First-principles data

Q: What does MACE-MPA-0 (machine-learned potential) give for a neutral Se interstitial ($\mathrm{Se_{i}}$) in PbSe$_2$Sn [#166] (28-site supercell, all Δμ = 0 relative to the elemental phases)?
A: The defect formation energy is 1.42 eV.

Q: What does PBE give for AuIn$_2$ [#129]?
A: The energy of formation is -0.07 eV per atom.
In the lab, AuIn2 (Fm-3m) shows a formation enthalpy of -18 kcal/mol (298.15 K).

Task: estimate the GLLB-SC result for Cd$_2$IP$_3$ [#15].
Answer: theoretical band gap 1.96 eV
Experiment gives Cd2IP3 (C2/c) a band gap of 1.74 eV (powder).

Q: What does PBEsol give for the Co$_2$GeNiSi (11$\bar{2}$0) surface [#156] (7.6 Å thick)?
A: The surface energy is 2.00 J/m².

Task: estimate the SCAN result for ordered Hf$_{0.5}$Ti$_{0.5}$MoO$_4$ [#10].
Answer: net moment 0.33 μB per atom

Task: estimate the PBE+D3(BJ) result for a sheet of Bi$_3$SbTe$_6$ [#6] (1L nanosheet).
Answer: electron affinity 4.27 eV

Task: estimate the PBE result for a sheet of BiSbSnTe$_4$ [#160] (2-layer slab) (remark: doubtful).
Answer: ionization potential 4.74 eV

Task: estimate the PBE result for pyrophanite (MnO$_3$Ti).
Answer: theoretical widest gap near the Fermi level 1.356 eV and theoretical gap between filled and empty levels 1.356 eV

Q: What does AM05 give for a sheet of GeSSb$_2$Te$_3$ [#160] (1L nanosheet)?
A: The theoretical smallest direct gap is 0.485 eV.

Task: estimate the PBE result for Al$_3$GeRu$_4$ [#229].
Answer: longitudinal speed of sound in a polycrystal 6.437 km/s, transverse speed of sound in a polycrystal 3.536 km/s and elastic Debye temperature 492.3 K

Task: estimate the r²SCAN result for a neutral Mg antisite on the Ge site ($\mathrm{Mg_{Ge}}$) in Ga$_2$GeMgN$_4$ [#82] (supercell size: 32 atoms).
Answer: largest spin moment on one atom 0.286 μB

Q: What does PBE give for the Al$_2$Ru (1 1 0) surface [#139] (4.5 Å thick)?
A: The work function is 4.49 eV.

Task: estimate the PBE result for C40 NbSi2 [P6422].
Answer: energy of formation -0.56 eV per atom
When it is measured, the formation enthalpy is -32.1 kcal/mol (298 K).

Q: What does PBEsol give for C$_4$Si$_3$Ti [#215]?
A: The theoretical band gap is 1.82 eV.

Q: What does PBE give for S substituting for F in MgF2 [Pa-3] (1 in 16)?
A: The theoretical widest gap near the Fermi level is 3.722 eV and the theoretical gap between filled and empty levels is 1.225 eV.
In the lab, undoped MgF2 (P42/mnm) shows a band gap of 12.4 eV (reflectance).

Q: What does PBE give for the alpha-SiZr (0 1 0) surface [#62] (7.5 Å thick) (remark: doubtful: it includes the strain energy of another functional's geometry)?
A: The surface energy is 1.82 J/m².

Q: What does PBE+D3(BJ) give for P substituting for Te (site 3 of 3) in Sb4Se3Te3 [P1] (1 in 9)?
A: The lattice constant a is 4.102 Å, the lattice constant b is 7.115 Å, the lattice constant c is 9.899 Å, the mean distance from the doped site to its 6 nearest neighbours is 2.869 Å and the change in volume per atom is -2.847 %.

Task: estimate the PBE result for the ordered In$_{0.5}$Al$_{0.5}$N (11$\bar{2}$0) surface [#156] (5.0 Å thick).
Answer: electron affinity 4.44 eV

Q: What does PBE+D3(BJ) give for a neutral Te vacancy defect ($\mathrm{v_{Te}}$) (next to 1 Mo and 2 W) in ordered W$_{0.25}$Mo$_{0.75}$Se$_{0.75}$S$_{0.75}$Te$_{0.5}$ [#6] (supercell size: 24 atoms)?
A: The mean outward shift of the defect site's first shell of neighbours is -0.091 Å and the largest shift of a host atom is 0.116 Å.

Q: What does PBEsol give for a neutral Ga vacancy (next to 4 P) in AlInGa2P3As [Pm] (32-atom cell)?
A: The mean outward shift of the defect site's first shell of neighbours is -0.162 Å and the largest shift of a host atom is 0.428 Å.

Task: estimate the PBEsol result for the ClCsITl (1 1 0) surface [#99] (13.7 Å thick).
Answer: mean distance to the nearest neighbour 3.115 Å, distance between the film's outermost nuclei 10.19 Å and shortest distance between two atoms 2.840 Å

Q: What does PBE give for substitutional N on the C site ($\mathrm{N_{C}}$) (next to 6 Nb) in Al$_2$C$_4$Hf$_3$Nb$_3$ [#164] (substitution level 1/12)?
A: The lattice constant a is 3.206 Å, the lattice constant c is 19.39 Å, the mean distance from the doped site to its 6 nearest neighbours is 2.233 Å and the change in volume per atom is -0.365 %.

Task: estimate the MACE-MPA-0+D3(BJ) (machine-learned potential) result for a neutral O vacancy (next to 2 Ga and 1 Ge) in alpha-Ga4GeO8 [C2/m] (26-atom cell, from the pure elements).
Answer: defect formation energy 4.74 eV

Task: estimate the EAM (force field) result for the Fe$_3$Ni$_2$ (0001) surface [#166] (8.1 Å thick).
Answer: surface energy 1.99 J/m²